Computed values

Calculations on In2ScAsS3 (space group Cm, #8) with r2SCAN meta-GGA yield a CBM effective mass of 0.21 m₀. Calculations on Ti3Mg2 (space group R-3m) (-2.4% biaxial strain in the (0001) plane, other dimensions held) with LDA (VWN) yield a magnetization M of 0.28 μ_B/atom. With DFT-LDA, we obtain for In5AlP2As4 (space group R3, #146) a CBM effective mass of 0.03 m₀. Calculations on Ba2CdTeO6 (space group R-3, #148) (under biaxial strain of +2.4% in the (0001) plane) with r2SCAN meta-GGA yield a lattice parameter a of 6.068 Å, a unit-cell edge length c of 14.21 Å, a calculated density of 6.715 g/cm3, an average nearest-neighbour interatomic distance of 2.160 Å, a shortest Ba–X distance (X in the first shell) of 2.839 Å and a distance from Ba to its farthest first-shell neighbor of 3.241 Å. With r2SCAN meta-GGA, we obtain for GaBP2 (space group P3m1) (-1% uniaxial strain along [1-100]) (remark: without LO-TO splitting) a highest-frequency Γ mode without LO–TO splitting of 715 cm⁻¹. With r2SCAN meta-GGA, we obtain for MgGa2GeN4 (space group I-42m) (-1.5% uniaxial strain along [001]) an E_strained − E_unstrained of 1.050 meV atom⁻¹ and a uniaxial stress (tension positive) of -1.894 GPa. With DFT (PBEsol), we obtain for Na2ScSbSe4 (space group P2/m, #10) a ΔHf of -1.11 eV atom⁻¹. With r2SCAN meta-GGA, we obtain for RbCdYBrCl5 (space group P1, #1) a CBM effective mass of 0.75 m₀. With MS0, we obtain for MgHfIrGa (space group F-43m, #216) a calculated energy gap of 0.00 eV. Calculations on LaPdNiZn (space group R3m, #160) with vdW-DF yield a D(E) averaged from about 0.2 eV below to about 0.2 eV above EF of 0.521 states/eV per atom and an avg. Fermi velocity vF of 4.331 10⁵ m/s. With RPA@r²SCAN, we obtain for ZrAgCu (space group P-6m2, #187) a ΔHf of -0.05 eV atom⁻¹. Measurements on unstrained Mg3BN3 (P63/mmc) find a volume of 12.46 Å³/atom (diffraction). Calculations on Mg3BN3 (space group P4/mmm, #123) (under biaxial strain of +1.6% in the (001) plane) with MACE-MPA-0 (machine-learned potential) yield an atomic volume of 11.2 Å³/atom. Calculations on Au2CuSbSe4 (space group I-42m, #121) (external pressure of 2 GPa) with MACE-MPA-0 (machine-learned potential) (remark: without LO-TO splitting) yield a highest-frequency Γ mode without LO–TO splitting of 173 cm⁻¹. With DFT-LDA, we obtain for PbCd2SSe2 (space group P3m1, #156) (remark: without LO-TO splitting) a highest-frequency Γ mode without LO–TO splitting of 217 cm⁻¹. Calculations on Be2Zn2Se3Te (space group R3m) with DFT (PBEsol) (remark: doubtful) yield a static dielectric constant κ of 9.6. With HISS+SOC, we obtain for Ge3Si (space group R-3m, #166) a calculated direct gap Eg,dir of 1.301 eV. With DFT (PBEsol), we obtain for Na2CdI4 (space group I-42m, #121) a CBM effective mass of 0.43 m₀. In experiments on Li (Im-3m), a = 3.51 Å and the density is 0.53 g/cm³ (bcc, 298 K). With r2SCAN meta-GGA, we obtain for body-centered cubic Li a lattice parameter a of 3.477 Å, a calculated density of 0.548 g/cm3, an average nearest-neighbour interatomic distance of 3.011 Å, a shortest Li–X distance (X in the first shell) of 3.011 Å and a distance from Li to its farthest first-shell neighbor of 3.011 Å. With PET-OMat-S (machine-learned potential), we obtain for GeSb2Se2Te2 (space group R-3m, #166) (under biaxial strain of +2% in the (10-10) plane) an E_strained − E_unstrained of 4.760 meV atom⁻¹ and a half-trace of the in-plane stress tensor (compression negative) of 1.295 GPa. Calculations on Rb2HgF6 (space group Fm-3m, #225) with HSE06 hybrid DFT (remark: doubtful: the run may have ended in a false, metastable or unconverged electronic or spin state) yield a softest optical mode frequency at q = 0 (negative if unstable) of -666.9 cm⁻¹. Experiment gives SiC (R3m) a volume of 10.36 Å³/atom (diffraction). With DFT (PBEsol), we obtain for SiC (space group Imm2, #44) an atomic volume of 10.8 Å³/atom. With r²SCAN+D3(BJ)-ATM, we obtain for FrCsAgGaF6 (space group F-43m, #216) a static dielectric constant κ of 7.6. Calculations on WPt2SSe5 (space group P3m1, #156) with optB88-vdW yield a ΔHf of -0.32 eV atom⁻¹. With HSE06 hybrid DFT, we obtain for In3GaSeS3 (space group Pm, #6) (under biaxial strain of -2% in the (001) plane) (remark: without LO-TO splitting) a highest-frequency Γ mode without LO–TO splitting of 352 cm⁻¹. With r2SCAN meta-GGA, we obtain for InGa6N7 (space group R3m, #160) a calculated density of 6.268 g/cm3, an average nearest-neighbour interatomic distance of 1.952 Å, a lattice parameter a of 3.227 Å, a unit-cell edge length c of 55.65 Å and an average nearest-neighbor distance at the 4-coordinate N site of 1.981 Å. With GFN1-xTB (tight binding), we obtain for NiAs-type AlP (space group P6_3/mmc, #194) (external pressure of 2 GPa) a softest optical mode frequency at q = 0 (negative if unstable) of 163.3 cm⁻¹. When unstrained BiSeBr (Pnma) is measured, the optical gap is 1.5 eV (light polarised E parallel to c). With GW (G0W0 from PBE), we obtain for BiSeBr (space group P21/m) (on the lattice of BiTeBr) a calculated energy gap of 2.14 eV. With PET-OMat-S (machine-learned potential), we obtain for TiNi2Al (space group Fm-3m) an atomic volume of 12.7 Å³/atom. With HSE06 hybrid DFT, we obtain for Ca4BiTe2Br (space group I4/mmm, #139) (external pressure of 2 GPa) (remark: without LO-TO splitting) a highest-frequency Γ mode without LO–TO splitting of 195 cm⁻¹. Calculations on Pt2CdAl (space group P4/mmm, #123) with HSE06 hybrid DFT yield a D(E) averaged from about 0.2 eV below to about 0.2 eV above EF of 0.234 states/eV per atom. Calculations on Rh3CoGa2 (space group P2/m, #10) with DFT-LDA yield a D(E) averaged from about 0.2 eV below to about 0.2 eV above EF of 1.139 states/eV per atom, a spin polarisation in the vicinity of the Fermi level of -69.33 % and a maximum atom-resolved spin moment of 1.817 μB. As measured, LaNi2Al3 (Cmcm) has a volume of 17.06 Å³/atom (diffraction). Calculations on LaNi2Al3 (space group P6/mmm, #191) with PET-OMAD-S (machine-learned potential) yield an atomic volume of 16.5 Å³/atom.